MnAl2 (P4/mmm) by PET-OMat-S (machine-learned potential) => bulk elastic modulus 95 GPa
YAgSe2 (R-3m) by PBEsol => average electron effective mass 0.86 m_0
YTi2As3 (I4/mmm) by PBEsol+DMFT => largest local d moment surviving at long times in the paramagnet 0.279 Bohr magnetons, maximum instantaneous local moment of a d shell 1.617 Bohr magnetons, mass enhancement m*/m 1.275
Sr2Pt6Si (C2/m), uniaxial [100] strain of +3%, laterally clamped by HSE06 => density of states N(E) averaged over approximately EF ± 0.2 eV 0.228 states/eV per atom, strain energy per atom 10.73 meV atom⁻¹, uniaxial tensile stress (negative in compression) 5.852 GPa
Mg3Cd3SSe5 (P3m1) by PBEsol => average electron effective mass 0.13 m_0
A15 trivanadium silicide, uniaxial [110] strain of +0.5% by CHGNet 0.3.0 (machine-learned potential) => strain energy per atom 0.079 meV atom⁻¹, uniaxial tensile stress (negative in compression) 0.676 GPa
In3S4 (Fd-3m), uniaxial [001] strain of +1% by BLYP => density of states N(E) averaged over approximately EF ± 0.4 eV 0.337 states/eV per atom
Ba2BiTaO6 (Pmm2) by AM05 => calculated min. direct gap 2.321 eV [lab value: Ba2BiTaO6 (R-3): band gap 3.2 eV (film, 40 nm, optical absorption)]
W2RuPt9 (P4/mmm) by r2SCAN => density of states N(E) averaged over approximately EF ± 0.4 eV 1.110 states/eV per atom, Voigt–Reuss–Hill shear modulus 101.4 GPa, Hill-averaged Young's modulus 272.0 GPa, elastic stiffness coefficient c11 381.6 GPa, elastic stiffness coefficient c12 238.9 GPa, elastic stiffness coefficient c13 239.9 GPa
Al3B3N3SbP2 (P31m), (0001) in-plane biaxial strain of -0.75% by HSE06 => calculated band-gap energy 1.4 eV
tetragonal SFMO (I4/mmm) by MACE-MPA-0 (machine-learned potential) => V/N 13 Å³ per atom [lab value: volume 12.28 Å³/atom (diffraction)]
lanthanum hexaboride (Pm-3m) by PBEsol => density of states N(E) averaged over approximately EF ± 0.2 eV 0.128 states/eV per atom, Voigt–Reuss–Hill shear modulus 134.1 GPa, Hill-averaged Young's modulus 322.5 GPa, elastic stiffness coefficient c11 489.5 GPa, elastic stiffness coefficient c12 26.37 GPa, elastic stiffness coefficient c44 91.46 GPa [lab value: Young's modulus 400 GPa, C11 474 GPa (single crystal, 200 K, ultrasonic), C12 18.2 GPa (single crystal, 300 K, sound velocity), C44 90.1 GPa (single crystal, 300 K, sound velocity)]
Zn4Sn2SeTe5 (P3m1) by PBEsol => theoretical density 6.901 g/cc, mean distance to the closest neighbouring atom 2.845 Å, lattice constant a 4.102 Å, cell length c 20.08 Å, average distance from the Zn site to its 6 nearest neighbors 2.836 Å
Pb2Ge3C (Cm), under 4 GPa by r2SCAN => lattice constant a 13.19 Å, lattice constant b 3.974 Å, cell length c 5.728 Å, theoretical density 7.862 g/cc, mean distance to the closest neighbouring atom 2.233 Å, shortest Pb–X distance (X in the first shell) 2.282 Å
PbGe3O8 (C2/m) by PBEsol => V/N 10 Å³ per atom
NbIr2 (P6/mmm) by LDA => density of states N(E) averaged over approximately EF ± 0.2 eV 1.058 states/eV per atom, mean magnitude of the group velocity on the Fermi surface 4.885 10⁵ m/s
Ta2CoMo6 (C2/m) by HSE12s => density of states N(E) averaged over approximately EF ± 0.2 eV 0.529 states/eV per atom, near-EF spin polarization 12.15 %, maximum site-projected spin moment 2.239 Bohr magnetons
C8H9NSe (P-1), +0.75% biaxial strain in the (001) plane by rVV10 => V/N 10 Å³ per atom
Bi6Se4S2Te3 (Cm) by r2SCAN (remark: doubtful: it includes the strain energy of another functional's geometry) => heat of formation -0.3 eV/atom
Gd6Cu2ZnAg3 (I4mm) by HSE06 => density of states N(E) averaged over approximately EF ± 0.4 eV 0.692 states/eV per atom, near-EF spin polarization 21.69 %, maximum site-projected spin moment 7.277 Bohr magnetons
Mg2InSbO6 (R3) by PBEsol (remark: doubtful) => harmonic average of the effective mass of holes over crystal directions 2.932 m_0
Sn5S6Te4 (P3m1), +1.6% biaxial strain in the (0001) plane, other dimensions held by HSE06+D3(BJ) => calculated band-gap energy 0.0 eV
MgTaCu4 (F-43m) by r2SCAN => lattice constant a 6.880 Å, theoretical density 9.370 g/cc, mean distance to the closest neighbouring atom 2.571 Å, shortest Ta–X distance (X in the first shell) 2.852 Å, d_max from Ta to its first coordination shell 2.979 Å
LiBa2AgP2 (P-6m2) by SOGGA11 => bulk elastic modulus 38 GPa
In6P4AsSb (P3m1), (0001) in-plane biaxial strain of -1% by PET-MAD-S 1.6 (machine-learned potential) => V/N 27 Å³ per atom
Pt2Cu2Al (R-3m) by HISS => calculated band-gap energy 0.0 eV
monoclinic NiCo2Se4 by r2SCAN => density of states N(E) averaged over approximately EF ± 0.2 eV 0.549 states/eV per atom
PbCd5Se4Te2 (P3m1) by PET-OMat-S (machine-learned potential) => heat of formation -0.5 eV/atom
CsKI2O6 (Pm), (001) in-plane biaxial strain of +0.75% by PBEsol => V/N 18 Å³ per atom
ordered Si2.5Ge1.5C (R3m) by r2SCAN => lattice constant a 3.579 Å, cell length c 44.80 Å, theoretical density 3.833 g/cc, mean distance to the closest neighbouring atom 2.103 Å
Sc3UCo6Ge2 (P3m1), (0001) in-plane biaxial strain of +2% by HISS => V/N 14 Å³ per atom
C5H4Cl2OS2 (C2/c), keeping the C5H4Br2OS2 lattice by DD-r²SCANH+SOC => calculated min. direct gap 5.739 eV